Calculated properties

C11b CuHf2 | DFT-PBE | cell volume per atom: 19 Å³ per atom; vs measured: volume = 18.64 Å³/atom (diffraction)
monoclinic CuBa2TeO6 (space group C2/m) | optB88-vdW (remark: without LO-TO splitting) | top zone-centre optical mode: 630 cm⁻¹
β-MgMoO4 (space group C2/m) | DFT-r2SCAN | heat of formation: -2.5 eV/atom; vs measured: formation enthalpy = -329.9 kcal/mol, or -2.384 eV/atom (298 K)
alpha-niobium dioxide | vdW-DF2 | cell volume per atom: 13 Å³ per atom; vs measured: volume = 11.69 Å³/atom (diffraction)